Simulation summary

According to optPBE-vdW, Nb3Pd (space group Pm-3n) has a Poisson's ratio (Voigt–Reuss–Hill average) of 0.336, a polycrystalline longitudinal sound velocity of 5.484 km/s, a shear sound speed (polycrystalline) of 2.723 km/s and a θ_D from elastic constants of 349.9 K.
At the DFT (PBEsol) level, half-Heusler ScNiBi (space group No. 216) shows a Poisson's ratio (Voigt–Reuss–Hill average) of 0.252, a polycrystalline longitudinal sound velocity of 4.518 km/s, a shear sound speed (polycrystalline) of 2.601 km/s and a θ_D from elastic constants of 319.2 K.
At the DFT (r2SCAN) level, YPtSb (space group F-43m) shows a Poisson's ratio (Voigt–Reuss–Hill average) of 0.289, a polycrystalline longitudinal sound velocity of 4.345 km/s, a shear sound speed (polycrystalline) of 2.365 km/s and a θ_D from elastic constants of 273.0 K. Experimentally, YPtSb (F-43m) has a longitudinal speed of sound of 4.409 km/s (polycrystal, 92.4% dense, ultrasonic pulse echo), a transverse speed of sound of 2.512 km/s (polycrystal, 92.4% dense, ultrasonic pulse echo) and a Debye temperature of 283 K (polycrystal, 92.4% dense, from elastic constants, from ultrasonic pulse-echo speeds of sound).
At the DFT (PBEsol) level, Cs2CaMgF6 (space group No. 225) shows a Poisson's ratio (Voigt–Reuss–Hill average) of 0.262, a polycrystalline longitudinal sound velocity of 4.855 km/s, a shear sound speed (polycrystalline) of 2.757 km/s and a θ_D from elastic constants of 361.1 K.
According to DFT (PBEsol), TaMoZnPt (space group No. 47) has a Poisson's ratio (Voigt–Reuss–Hill average) of 0.353, a polycrystalline longitudinal sound velocity of 4.720 km/s, a shear sound speed (polycrystalline) of 2.252 km/s and a θ_D from elastic constants of 304.7 K.
According to LC-ωPBE, Tl2SBr6 (space group No. 225) has a Poisson's ratio (Voigt–Reuss–Hill average) of 0.262, a polycrystalline longitudinal sound velocity of 2.176 km/s, a shear sound speed (polycrystalline) of 1.236 km/s and a θ_D from elastic constants of 131.2 K.
At the DFT (PBEsol) level, Cs2SrRuO6 (space group No. 225) shows a Poisson's ratio (Voigt–Reuss–Hill average) of 0.282, a polycrystalline longitudinal sound velocity of 4.779 km/s, a shear sound speed (polycrystalline) of 2.635 km/s and a θ_D from elastic constants of 344.7 K.
At the rev-vdW-DF2 level, Cs2KIrBr6 (space group No. 225) shows a Poisson's ratio (Voigt–Reuss–Hill average) of 0.276, a polycrystalline longitudinal sound velocity of 2.661 km/s, a shear sound speed (polycrystalline) of 1.481 km/s and a θ_D from elastic constants of 150.1 K.
According to hybrid DFT (HSE06), TiRh7 (space group No. 225) has a Poisson's ratio (Voigt–Reuss–Hill average) of 0.246, a polycrystalline longitudinal sound velocity of 6.567 km/s, a shear sound speed (polycrystalline) of 3.811 km/s and a θ_D from elastic constants of 527.4 K.
According to DFT (PBEsol), V3Mo5 (space group No. 229) has a Poisson's ratio (Voigt–Reuss–Hill average) of 0.333, a polycrystalline longitudinal sound velocity of 6.467 km/s, a shear sound speed (polycrystalline) of 3.237 km/s and a θ_D from elastic constants of 444.6 K.
According to DFT (r2SCAN), Sr2Ge (space group Fm-3m) has a Poisson's ratio (Voigt–Reuss–Hill average) of 0.235, a polycrystalline longitudinal sound velocity of 3.890 km/s, a shear sound speed (polycrystalline) of 2.288 km/s and a θ_D from elastic constants of 226.0 K.
According to DFT (PBEsol), SrSnCl6 (space group No. 225) has a Poisson's ratio (Voigt–Reuss–Hill average) of 0.348.
At the DFT (PBEsol) level, Mg2PbO4 (space group No. 227) shows a Poisson's ratio (Voigt–Reuss–Hill average) of 0.334, a polycrystalline longitudinal sound velocity of 5.639 km/s, a shear sound speed (polycrystalline) of 2.818 km/s and a θ_D from elastic constants of 411.6 K.
According to r2SCAN+rVV10, MnPbSeTe (space group No. 99) (remark: not the ground state) has a Poisson's ratio (Voigt–Reuss–Hill average) of 0.310, a polycrystalline longitudinal sound velocity of 3.220 km/s, a shear sound speed (polycrystalline) of 1.691 km/s and a θ_D from elastic constants of 184.7 K.
According to DFT (PBEsol), ZrRuS (space group No. 216) has a Poisson's ratio (Voigt–Reuss–Hill average) of 0.367, a polycrystalline longitudinal sound velocity of 5.647 km/s, a shear sound speed (polycrystalline) of 2.585 km/s and a θ_D from elastic constants of 336.9 K.
At the DFT (PBEsol) level, PtCuAl2 (space group No. 8) shows a Poisson's ratio (Voigt–Reuss–Hill average) of 0.372, a polycrystalline longitudinal sound velocity of 4.724 km/s, a shear sound speed (polycrystalline) of 2.130 km/s and a θ_D from elastic constants of 297.6 K.
At the DFT (r2SCAN) level, half-Heusler TiNiGe (space group No. 216) shows a Poisson's ratio (Voigt–Reuss–Hill average) of 0.254, a polycrystalline longitudinal sound velocity of 6.525 km/s, a shear sound speed (polycrystalline) of 3.746 km/s and a θ_D from elastic constants of 504.6 K.
At the DFT (PBEsol) level, Ba2MgSeO6 (space group No. 225) shows a Poisson's ratio (Voigt–Reuss–Hill average) of 0.242, a polycrystalline longitudinal sound velocity of 6.105 km/s, a shear sound speed (polycrystalline) of 3.563 km/s and a θ_D from elastic constants of 507.4 K.
At the DFT (PBEsol) level, RbKSe (space group No. 216) shows a Poisson's ratio (Voigt–Reuss–Hill average) of 0.303, a polycrystalline longitudinal sound velocity of 3.033 km/s, a shear sound speed (polycrystalline) of 1.613 km/s and a θ_D from elastic constants of 157.4 K.
At the PET-OMAD-S (machine-learned potential) level, magnesium telluride (MgTe) (space group No. 216) shows a Poisson's ratio (Voigt–Reuss–Hill average) of 0.397, a polycrystalline longitudinal sound velocity of 3.726 km/s, a shear sound speed (polycrystalline) of 1.542 km/s and a θ_D from elastic constants of 161.3 K.
According to MACE-MPA-0 (machine-learned potential), Ag3SbO4 (space group P-43n) has a Poisson's ratio (Voigt–Reuss–Hill average) of 0.444, a polycrystalline longitudinal sound velocity of 3.556 km/s, a shear sound speed (polycrystalline) of 1.127 km/s and a θ_D from elastic constants of 151.5 K.
According to DFT (r2SCAN), A15 Mo3Ir has a Poisson's ratio (Voigt–Reuss–Hill average) of 0.326, a polycrystalline longitudinal sound velocity of 5.952 km/s, a shear sound speed (polycrystalline) of 3.023 km/s and a θ_D from elastic constants of 405.5 K. Measurements on it find a Debye temperature of 452 K (calorimetric, specific heat).
According to PET-OMAD-S (machine-learned potential), cubic BaF2 (space group Fm-3m) (started as C2/m) has a Poisson's ratio (Voigt–Reuss–Hill average) of 0.345, a polycrystalline longitudinal sound velocity of 4.324 km/s, a shear sound speed (polycrystalline) of 2.104 km/s and a θ_D from elastic constants of 261.8 K. In the lab, it shows a Poisson's ratio of 0.309 (298 K, Hill average of single-crystal elastic constants), a longitudinal speed of sound of 4.342 km/s (fluorite, 298 K, Hill average, pulse superposition), a transverse speed of sound of 2.28 km/s (fluorite, polycrystal) and a Debye temperature of 282 K (cubic).
According to DFT (r2SCAN), laurite (ruthenium disulfide) has a Poisson's ratio (Voigt–Reuss–Hill average) of 0.209, a polycrystalline longitudinal sound velocity of 7.633 km/s, a shear sound speed (polycrystalline) of 4.629 km/s and a θ_D from elastic constants of 619.3 K.